Ca3Si4 (P63/m): theory against experiment

Formation energy: calculated: DFT-r2SCAN -0.534 eV/atom | experiment: -284.2 kJ/mol, or -0.4208 eV/atom (formation enthalpy, powder, 298 K, Knudsen effusion mass spectrometry and microbalance)